Simulation summary

Q: What does MACE-MPA-0 (machine-learned potential) give for cubic Hf3NbC4 (Pm-3m) (remark: without LO-TO splitting)?
A: The highest phonon wavenumber at q = 0 (without LO–TO splitting) is 591 cm-1.

Task: estimate the MACE-MPA-0 (machine-learned potential) result for tetragonal KMgYN2 (P-4m2).
Answer: min. optical phonon freq. at Γ (imag. as negative) 39.47 cm-1

Task: estimate the DFT-PBE result for tetragonal NbAs (I4_1md) (under biaxial strain of -1.5% in the (100) plane).
Answer: cell volume per atom 17.4 A^3/atom
In experiments on unstrained NbAs (I41md), the volume is 17.39 Å³/atom (diffraction).

Task: estimate the vdW-DF-C09 result for rhombohedral Ge2In2STe4 (R3m) (keeping the Ge2Bi2STe4 lattice).
Answer: computed VBM–CBM gap 0.00 eV

Q: What does DFT-PBE give for a sheet of Ta3S5Te (+4% biaxial strain in its plane) (remark: doubtful)?
A: The vacuum work function is 5.18 eV.

Task: estimate the DFT-PBE result for trigonal ordered InP0.5Sb0.5 (P3m1) (keeping the In2PAs lattice).
Answer: mean distance to the closest neighbouring atom 2.569 Å and ⟨d⟩ from the Sb site to its 4 NNs 2.720 Å

Task: estimate the SCAN result for La2GaAlSe6 (C2/m).
Answer: computed minimum direct band gap 0.604 eV

Q: What does PET-OMat-S (machine-learned potential) give for cubic GeTe (Fm-3m)?
A: The formation energy from the elements is -0.08 eV per atom.
As measured, GeTe (R3m) has a formation enthalpy of -7.8 kcal/mol (298 K).

Task: estimate the DFT-PBE result for L12 NiAu3 (Pm-3m) (remark: doubtful).
Answer: electronic DOS in a window of about ±0.2 eV centered on the Fermi energy 0.743 states/eV per atom and Fermi velocity averaged over the Fermi surface 4.100 10⁵ m/s

Task: estimate the DFT (LDA) result for hexagonal ordered Au2Ge1.5Si1.5 (P-6m2) (remark: doubtful: it includes the strain energy of another functional's geometry).
Answer: formation energy from the elements 0.10 eV per atom

Q: What does PBEsol+D3 give for trigonal In2GaN3 (P3m1) (remark: doubtful: it includes the strain energy of another functional's geometry)?
A: The formation energy from the elements is -0.34 eV per atom.

Q: What does DFT-PBEsol give for rhombohedral YScO3 (R-3c) (pressure: 1.5 GPa)?
A: The cell volume per atom is 12.1 A^3/atom.

Q: What does SevenNet-l3i5 (machine-learned potential) give for rhombohedral Hf2Zr2TiS10 (R-3m)?
A: The elastic stiffness constant C44 is 28.23 GPa.

Task: estimate the PBE0@PBE result for InGa4AlN6 (P3m1).
Answer: computed minimum direct band gap 2.755 eV

Q: What does PBE+D3(BJ) give for monoclinic In2GaSe3 (C2/m) (under biaxial strain of -1.5% in the (001) plane)?
A: The a-axis length is 11.25 Å, the cell length b is 3.953 Å, the unit-cell edge length c is 14.34 Å, the density is 5.959 g/cc, the mean distance to the closest neighbouring atom is 2.579 Å and the shortest In nearest-neighbour distance is 2.656 Å.

Q: What does HSE06+D3(BJ)-ATM give for orthorhombic Hf2ZrTiO8 (C222)?
A: The computed minimum direct band gap is 4.626 eV.